{"compound": "alpha-Si3N4", "space_group": "P31c", "system": "C substituting for N (site 4 of 4), 1 in 16", "experiment": "undoped Si3N4 (P31c): optical gap = 5.6 eV (powder, diffuse reflectance edge)", "method": "DFT (r2SCAN)", "theoretical largest energy gap near the Fermi level [eV]": 3.187, "theoretical energy of the lowest unoccupied state relative to the highest occupied state [eV]": 1.750}
{"compound": "orthorhombic lanthanum dititanate", "space_group": "Cmc2_1", "system": "O-site As (As_O) (site 5 of 7), 7.14% As", "method": "DFT (PBEsol)", "remark": "doubtful", "net spin magnetisation per cell [Bohr magnetons]": 0.500, "highest spin magnetic moment among all atomic sites [Bohr magnetons]": 0.159}
{"compound": "triclinic HgCd2Zn3S6", "space_group": "P1", "method": "Stillinger-Weber (force field)", "average volume per atom [Å³/atom]": 22}
{"compound": "trigonal PtS2 (platinum(IV) sulfide)", "space_group": "P-3m1", "system": "nanosheet, 2 layers", "method": "MS2", "E_vac − E_CBM [eV]": 4.7}
{"compound": "monoclinic NbTaPdS6", "space_group": "Cm", "system": "nanosheet, 1 layer", "method": "PBE+D3(BJ)", "N(E) within ~0.2 eV of EF [states/eV per atom]": 0.164}
{"compound": "Fe2B", "space_group": "I4/mcm", "system": "(101) surface, 4.8 Å film", "experiment": "Fe2B (I4/mcm): work function = 3.3 eV", "method": "DFT (PBE)", "work function Φ [eV]": 4.0}
{"compound": "ZrNbB4", "space_group": "Immm", "method": "DFT (r2SCAN)", "N(E) within ~0.4 eV of EF [states/eV per atom]": 0.235}
{"compound": "monoclinic Si5GeN8", "space_group": "Pm", "method": "DFT (LDA)", "remark": "doubtful: it includes the strain energy of another functional's geometry", "formation energy per atom [eV per atom]": -1.2}
{"compound": "tetragonal LaSi2NbO8", "space_group": "I-4m2", "system": "(100) slab, 10.3 Å film", "method": "DFT (PBEsol)", "surface formation energy [J/m²]": 0.4}
{"compound": "tetragonal ZrHfN2", "space_group": "P4/mmm", "system": "(110) slab, 9.0 Å film", "method": "PW91", "remark": "doubtful: it includes the strain energy of another functional's geometry", "surface formation energy [J/m²]": 1.4}
{"compound": "wurtzite AlSb", "space_group": "P63mc", "experiment": "AlSb (F-43m): band gap = 1.68 eV (27 K)", "method": "PBE0@PBE", "theoretical bandgap [eV]": 2.3}
{"compound": "tetragonal Zn4BeSe5", "space_group": "I-4m2", "system": "(100) slab, 5.9 Å film", "method": "DFT (PBE)", "E_vac − E_VBM [eV]": 5.7}